Crystal & Space group & Case & Functional & Remark & Result & expt. \\
\hline
W$_5$Ti$_3$ & No. 115 & - & EAM (force field) & - & shear modulus (VRH average) 109.6 GPa; Young's modulus E in the Hill approximation 284.0 GPa; elastic stiffness coefficient c$_{11}$ 437.8 GPa; elastic stiffness coefficient c$_{12}$ 121.9 GPa; elastic stiffness coefficient c$_{13}$ 126.3 GPa; elastic stiffness coefficient c$_{33}$ 467.8 GPa & - \\
W$_3$Ta & No. 25 & - & PBEsol & - & formation enthalpy 0.09 eV per atom & - \\
Cd3SeC3 & P-6m2 & - & r2SCAN & - & formation enthalpy 0.67 eV per atom & - \\
SrIr$_2$B$_2$N & No. 139 & at 5 GPa & PBEsol & without LO-TO splitting & ω$_{max}$(Γ) 1218 cm^-1 & - \\
Cs$_2$NaLiSe$_2$ & No. 115 & - & r2SCAN & - & mean high-frequency relative permittivity 3.866; orientationally averaged refractive index in the long-wavelength limit 1.966; double refraction (n$_e$ − n$_o$) -0.031 & - \\
CaZrN$_2$ & No. 166 & +1% biaxial strain in the (0001) plane & r2SCAN & - & volume 13.5 Å³/atom & - \\
InGa$_5$Sb$_6$ & No. 156 & - & r2SCAN & - & frequency of the lowest Γ-point optical mode (negative values denote imaginary frequencies) 27.62 cm^-1; isotropic average of the lattice thermal conductivity tensor at 300 K 14.72 W/m·K; lattice thermal conductivity κ$_⊥$ (normal to c) at 300 K 16.83 W/m·K; average lattice thermal conductivity of the isotopically pure crystal at 300 K 14.95 W/m·K & - \\
CaMgRh2C2 & Fmmm & - & MS-PBEl & - & formation enthalpy 0.16 eV per atom & - \\
BaPbWO6 & P312 & - & r2SCAN & - & ε$_s$ 25.9 & - \\
B2 cobalt monosilicide & - & +4.5% shear strain between [001] and [110] & HSE06 & - & magnetization M 0.48 Bohr magnetons per atom & - \\
In$_2$AsSb & No. 8 & - & PBEsol & - & volume 31.3 Å³/atom & - \\
K2NiF4-type dicalcium silicate & No. 139 & +1.6% uniaxial strain along [110] & r2SCAN & - & strain energy per atom 2.498 meV/atom; uniaxial stress σ (positive in tension) 4.647 GPa & - \\
NbVFe & No. 74 & -1.2% biaxial strain in the (010) plane & r2SCAN & - & DOS near E$_F$ (about ±0.2 eV) 1.060 states/eV per atom; strain energy per atom 5.106 meV/atom; avg. in-plane stress (+ = tension) -5.151 GPa & - \\
Po$_3$SeS$_5$ & No. 1 & - & r2SCAN+D3(BJ) & - & mean nearest-neighbor distance d$_{NN}$(S) 2.123 angstrom & - \\
B2 CoGa & No. 221 & - & vdW-DF3-opt2 & - & computed electronic band gap 0.00 eV & - \\
Cs$_2$SrMnI$_6$ & No. 225 & - & MACE-MPA-0 (machine-learned potential) & - & VRH Poisson's ratio 0.299; polycrystalline longitudinal sound velocity 2.696 km/s; polycrystalline transverse sound velocity 1.444 km/s; Debye temperature from elastic constants 133.6 K & - \\
LaLuCo2Si2 & Imma & +1.2% uniaxial strain along [100] & r2SCAN & - & DOS near E$_F$ (about ±0.4 eV) 0.509 states/eV per atom; strain energy per atom 1.776 meV/atom; uniaxial stress σ (positive in tension) 2.262 GPa & - \\
ScNaSSe & R3m & - & r2SCAN & doubtful & hole eff. mass (directional harmonic avg.) 0.483 m0 & - \\
scandium(III) sulfide & No. 70 & - & LDA & doubtful: it includes the strain energy of another functional's geometry & formation enthalpy -2.17 eV per atom & formation enthalpy -1171.5 kJ/mol (298 K) \\
La$_2$Ag$_3$NiAl$_2$ & No. 156 & on the lattice of La2Pd3NiAl2 & LDA & - & DOS near E$_F$ (about ±0.2 eV) 0.812 states/eV per atom & - \\
MnFe$_2$Al$_3$ & No. 123 & at 8 GPa & WC & - & DOS near E$_F$ (about ±0.2 eV) 0.911 states/eV per atom; electron spin polarization in an energy window around E$_F$ -70.68 %; highest spin magnetic moment among all atomic sites 2.013 μ_B & - \\
Sc$_2$Sb & No. 129 & - & r2SCAN & - & mass density 5.058 g/cc; mean nearest-neighbor separation 2.953 angstrom; a-axis lattice constant 4.219 angstrom; lattice parameter c 7.809 angstrom; average Sb-site bond length (9 nearest neighbors) 3.021 angstrom & a = 4.211, c = 7.814 Å (293 K, diffraction) \\
K$_3$Au$_3$P$_2$ & No. 166 & - & MACE-MPA-0 (machine-learned potential) & doubtful: it relaxed to a cell whose proportions differ from the given one's by over 8% & frequency of the lowest Γ-point optical mode (negative values denote imaginary frequencies) 18.28 cm^-1 & - \\
InAl3Sb3As & R3m & - & SCAN+rVV10 & - & formation enthalpy -0.22 eV per atom & - \\
W$_4$ZnGeC$_2$ & No. 187 & - & r2SCAN & - & DOS near E$_F$ (about ±0.2 eV) 0.405 states/eV per atom & - \\
BiSbV$_2$O$_8$ & No. 3 & - & B3PW91 & - & computed direct gap E$_g$,dir 4.029 eV & - \\
molybdenum(VI) oxide-II & No. 11 & +1.5% uniaxial strain along [001] & HSE06 & - & computed direct gap E$_g$,dir 4.222 eV & MoO3 (orthorhombic alpha-MoO3, Pnma): smallest direct gap 3.2 eV (nanostructure, diffuse reflectance spectroscopy) \\
LuAlTa2O8 & Imm2 & - & r2SCAN & - & electron effective mass 0.95 m0 & - \\
Ru$_2$SiP & No. 123 & - & PET-MAD-S 1.6 (machine-learned potential) & without LO-TO splitting & ω$_{max}$(Γ) 446 cm^-1 & - \\
Li$_4$Be$_4$AsP$_3$ & No. 44 & - & PBEsol & - & ε$_s$ 23.6 & - \\
ZnCd$_2$Al$_3$Bi$_3$Te$_3$ & No. 8 & - & r2SCAN+D3(BJ)-ATM & - & computed electronic band gap 0.58 eV & - \\
In2Ga4PAs5 & Pmm2 & -3.6% uniaxial strain along [001], other dimensions held & HSE06 & - & mean nearest-neighbor separation 2.429 angstrom; shortest center-to-vertex distance in the Ga coordination polyhedron 2.350 angstrom; longest Ga bond length in the first coordination shell 2.448 angstrom & - \\